At the r2SCAN+D3(BJ) level, V₂S₅ [P2₁/m, no. 11] (+1% (001) biaxial strain) (remark: doubtful: the gap is so narrow that the bands may be crossed or inverted) shows a computed electronic band gap of 0.04 eV.
Experiment gives unstrained Si (4-layer polytype, P63/mmc) a band gap of 1.2 eV (optical transmission). At the r2SCANh level, hexagonal diamond Si [P6₃/mmc, no. 194] (strained +4.5% in shear between [11̄00] and [0001]) shows a computed electronic band gap of 0.94 eV.
At the DFT-PBEsol level, NiAsS [Pmn2₁, no. 31] shows a computed electronic band gap of 0.00 eV.
When unstrained CdSe (P63mc) is measured, the band gap is 1.8 eV (295 K). At the GLLB-SC level, cadmoselite (CdSe) (-1.5% biaxial strain in (112̄0), no Poisson relaxation) shows a computed electronic band gap of 1.52 eV.
At the WC level, Pd3CuZn2 [P4/mmm] shows a computed electronic band gap of 0.00 eV.
As measured, unstrained Zr3Au (Pm-3n) has a band gap of 0 eV (a metal, no gap). At the optB88-vdW level, Zr₃Au [P4/mmm, no. 123] (constrained to the Nb₃Au lattice) shows a computed electronic band gap of 0.00 eV.
At the hybrid DFT (HSE06) level, B₂NP [I4̄2d, no. 122] (pressure: 6 GPa) shows a computed electronic band gap of 3.43 eV.
Experiment gives Ta2O5 (phase not stated) a band gap of 4.0 eV (n-type). At the hybrid DFT (HSE06) level, Ta₂O₅ [Cmmm, no. 65] (+3.6% biaxial strain in (100), no Poisson relaxation) shows a computed electronic band gap of 3.50 eV.
In experiments on Bi2O3 (phase not stated), the band gap is 2.8 eV (n-type electrode). At the r2SCAN0+SOC level, HP-Bi₂O₃ (+0.8% (0001) biaxial strain) shows a computed electronic band gap of 3.72 eV.
According to evGW@r2SCAN, Al₅As₂Sb₃ [R3m, no. 160] (constrained to the Ga₅As₂Sb₃ lattice) has a computed electronic band gap of 1.49 eV.
According to TASK, GaAl₅P₅As [Cm, no. 8] (pressure: 2 GPa) has a computed electronic band gap of 2.33 eV.
At the PBE0-1/3 level, B₂PAs [I4̄2d, no. 122] (+0.8% (100) biaxial strain) shows a computed electronic band gap of 2.94 eV.
As measured, CoGe2 (phase not stated) has a band gap of 0 eV (metallic, no gap). According to hybrid DFT (HSE06), CoGe2 [Fm-3m] has a computed electronic band gap of 0.00 eV.
At the hybrid DFT (HSE06) level, RbLiZrF6 [P312] shows a computed electronic band gap of 9.42 eV.
According to HISS, Ru₂Cu [I4/mmm, no. 139] (constrained to the Ru₂Pt lattice) has a computed electronic band gap of 0.00 eV.
As measured, In0.25Ga0.75N (alloy, wurtzite, P63mc) has a band gap of 2.71 eV (film, spectroscopic ellipsometry). At the SOGGA level, InGa₃N₄ [Pmm2, no. 25] shows a computed electronic band gap of 0.80 eV.
According to SCAN0, CdAs2O6 [P-31m] has a computed electronic band gap of 5.14 eV.
According to PBEsol+DMFT, CoGaSn [F4̄3m, no. 216] has a computed electronic band gap of 0.00 eV.
At the hybrid DFT (HSE06) level, BaY₂O₄ [Cmcm, no. 63] (constrained to the BaLa₂O₄ lattice) shows a computed electronic band gap of 4.53 eV.
As measured, unstrained Mg2SiO4 (forsterite, Pnma) has an optical gap of 7.5 eV (single crystal, onset of absorption, possibly excitonic, band gap may be higher, optical transmission). According to DFT-PBEsol, Mg₂SiO₄ [Fd3̄m, no. 227] (+1% (110) biaxial strain) has a computed electronic band gap of 4.71 eV.
At the rev-vdW-DF2 level, Ti₂CuB₂ [Cmmm, no. 65] shows a computed electronic band gap of 0.00 eV.
According to HISS, Ti₂N [R3̄m, no. 166] (constrained to the Mo₂N lattice) has a computed electronic band gap of 0.00 eV.
According to hybrid DFT (HSE06), ScMoN3 [Ama2] has a computed electronic band gap of 1.69 eV.
At the optB86b-vdW level, Mg₂ZnCdSn₂O₈ [Imm2, no. 44] shows a computed electronic band gap of 1.90 eV.
According to hybrid DFT (HSE06), VWCN [P3m1, no. 156] (uniaxial [112̄0] strain of +1.6%) has a computed electronic band gap of 0.00 eV.
Experiment gives unstrained SrRu2O6 (P-31m) a band gap of 0.4 eV (single crystal, 10 K, Ru L3 RIXS). According to PBE0, SrRu₂O₆ [P3̄1m, no. 162] (-4.5% (0001) biaxial strain) (remark: doubtful) has a computed electronic band gap of 0.96 eV.
According to hybrid DFT (HSE06), SrLaZn₂Si₂ [P3̄m1, no. 164] has a computed electronic band gap of 0.00 eV.
At the GW (G0W0 from r2SCAN) level, CaSr₂As₂ [P3̄m1, no. 164] shows a computed electronic band gap of 1.47 eV.
At the DFT-PBEsol level, Sr₂ZnCd₃Ga₂Si₂ [C2, no. 5] shows a computed electronic band gap of 0.00 eV.
At the mBEEF level, WV₂C₃ [Amm2, no. 38] shows a computed electronic band gap of 0.00 eV.
According to DFT-PBEsol, BaSrCrTaO₆ [F4̄3m, no. 216] (pressure: 4 GPa) (remark: not the ground state) has a computed electronic band gap of 0.62 eV.
When unstrained PtS2 (P-3m1) is measured, the band gap is 0.7 eV (powder, quoted from Hulliger). At the HSE06+D3(BJ) level, PtS₂ [R3̄m, no. 166] (-3.6% (0001) biaxial strain) shows a computed electronic band gap of 1.58 eV.